Formula & Symmetry & System & measured & Method & Remark & Mean atomic volume [Å3/atom] \\
\hline
HfCrO$_5$ & Pm & - & - & MACE-MPA-0 (machine-learned potential) & doubtful: it relaxed to a cell whose proportions differ from the given one's by over 8% & 13.2 \\
Y$_2$ScAlO$_6$ & P$\bar{6}$m2 & at 3 GPa & - & PET-OMAD-S (machine-learned potential) & - & 12.3 \\
ordered PbZr$_{0.5}$Ti$_{0.5}$O$_3$ & P4/mmm & - & - & GGA-PBE & - & 13.6 \\
Ti3CN2 & C2/m & - & - & PET-OMAD-S (machine-learned potential) & - & 9.5 \\
GaAl2Sb3 & I-4m2 & - & - & GGA-PBE & - & 30.1 \\
magnesium metastannate & R32 & at 5 GPa & - & PET-OMat-S (machine-learned potential) & - & 11.3 \\
β-Ge3N4 & P63/m & -2.25% uniaxial strain along [1-100] & - & PET-OMat-S+D3(BJ) (machine-learned potential) & - & 12.4 \\
ordered Ba$_{0.5}$Sr$_{0.5}$O & R$\bar{3}$m & -3% biaxial strain in the (0001) plane & - & WC & - & 18.0 \\
Al8P2As3Sb3 & P3m1 & - & - & PET-MAD-S 1.6 (machine-learned potential) & - & 24.7 \\
ferroelectric orthorhombic zirconium oxide & - & +1.6% uniaxial strain along [001] & unstrained ZrO2 (Pca21): volume = 11.28 Å³/atom (diffraction) & MACE-MPA-0 (machine-learned potential) & - & 11.9 \\
W5Mo2 & I4/mmm & - & - & GGA-PBEsol & - & 15.7 \\
AgBiBr$_4$ & P2/m & at 1 GPa & - & GGA-PBE & - & 32.0 \\
h-BN & P63/mmc & +2% biaxial strain in the (0001) plane & unstrained BN (P63/mmc): volume = 9.04 Å³/atom (diffraction) & rev-vdW-DF2 & - & 9.3 \\
rutile (titania) & - & at 3 GPa & TiO2 (P42/mnm) at ambient pressure: volume = 10.40 Å³/atom (diffraction) & GGA-PBE & - & 10.5 \\
InGaAlAs$_3$ & Pmm2 & - & - & DFT-LDA & - & 23.9 \\
NiZnGa$_2$ & P$\bar{3}$m1 & at 2 GPa & - & GGA-PBEsol & - & 15.1 \\
VSSe & P3m1 & - & - & PBE+D3(BJ) & - & 17.8 \\
Ta$_3$MoS$_7$Se & P3m1 & - & - & PBE+D3(BJ) & - & 18.8 \\
MgHgTe2 & P4/mmm & - & - & GGA-PBEsol & - & 26.6 \\
Zr$_3$Si$_3$N$_8$ & Pm & - & - & GGA-PBEsol & - & 13.6 \\
EuZnSi & Immm & -1.6% biaxial strain in the (100) plane & unstrained EuZnSi (P63/mmc): volume = 23.02 Å³/atom (diffraction) & PET-OMat-S (machine-learned potential) & - & 21.6 \\
rutile NbO2 & P42/mnm & - & NbO2 (I41/a): volume = 11.69 Å³/atom (diffraction) & GGA-PBEsol & - & 11.6 \\
Zr$_2$TiSSe$_5$ & Cm & at 1 GPa & - & PBE+D3(BJ) & - & 22.1 \\
PtNi$_5$Al$_2$ & R$\bar{3}$m & at 2 GPa & - & MACE-MPA-0 (machine-learned potential) & - & 12.0 \\